Simulation summary

W2IrCu in Fmmm / HSE06 / mean atomic volume 14.3 Å³ per atom
MgZn2CdS3Se in Cm / PET-OMAD-S (machine-learned potential) / mean atomic volume 22.1 Å³ per atom
monoclinic SnWMoTe6 in Cm, no. 8 / optB88-vdW / mean atomic volume 28.6 Å³ per atom
trigonal TiSnPtSe6 in P312, no. 149 / LDA (remark: doubtful: it relaxed to a cell whose proportions differ from the given one's by over 8%) / mean atomic volume 22.1 Å³ per atom
Al8NP7 in P-4m2, at 1.5 GPa / MS1 / mean atomic volume 18.8 Å³ per atom
HgS in P63mc / r2SCAN / mean atomic volume 26.1 Å³ per atom [experiment: HgS (F-43m): volume = 25.05 Å³/atom (diffraction)]
orthorhombic Ba3MgO4 in Pmmm, no. 47 / rigid-ion Morse (force field) / mean atomic volume 18.1 Å³ per atom
hexagonal TiAl2 in P6/mmm, no. 191 / LDA / mean atomic volume 15.3 Å³ per atom [experiment: TiAl2 (Cmmm): volume = 16.09 Å³/atom (diffraction)]
trigonal K2PbSnP2 in P3m1, no. 156 / LDA / mean atomic volume 28.3 Å³ per atom
Y2ZrN3 in P-3m1, at 8 GPa / r2SCAN / mean atomic volume 13.1 Å³ per atom
orthorhombic CaIr2C2 in Fddd, no. 70 / r2SCAN / mean atomic volume 14.0 Å³ per atom
tetragonal Na2LiTaS4 in P-42m, no. 111, under uniaxial strain of +2% in the [100] direction / HSE06 / mean atomic volume 37.1 Å³ per atom
hexagonal Nb2WAlC2 in P63mc, no. 186 / PBEsol / mean atomic volume 12.8 Å³ per atom
Pb3Se2Te in P-3m1 / LDA / mean atomic volume 29.1 Å³ per atom
orthorhombic Ca2Mg2Au4AlGa in C222, no. 21, biaxially strained by -1.5% in the (010) plane / PBEsol / mean atomic volume 20.5 Å³ per atom
tetragonal AgIr7 in P4/mmm, no. 123 / r2SCAN / mean atomic volume 14.6 Å³ per atom
cubic Fr2AgAsCl6 in Fm-3m, no. 225, biaxially strained by +1.2% in the (001) plane / MS-B86bl / mean atomic volume 31.1 Å³ per atom
trigonal PtNiCuAl3 in P3m1, no. 156, under uniaxial strain of +1.2% in the [1-100] direction / MACE-MPA-0 (machine-learned potential) / mean atomic volume 13.2 Å³ per atom
orthorhombic HgBe3S2Se2 in Pmm2, no. 25 / rSCAN / mean atomic volume 18.3 Å³ per atom
rhombohedral Na2SnGeI6 in R3, no. 146 / r2SCAN (remark: doubtful: this method may have relaxed the cell to another structure than the given one) / mean atomic volume 40.7 Å³ per atom
Zr4AlGa in I422 / PET-OMAD-S (machine-learned potential) / mean atomic volume 20.0 Å³ per atom
hexagonal Hf2BSe in P63/mmc, no. 194 / r2SCAN / mean atomic volume 16.9 Å³ per atom
rhombohedral RbKCl2 in R-3m, no. 166 / PET-OMAD-S (machine-learned potential) / mean atomic volume 32.6 Å³ per atom
cubic Rh2CuGe in Fm-3m, no. 225 / LDA / mean atomic volume 12.6 Å³ per atom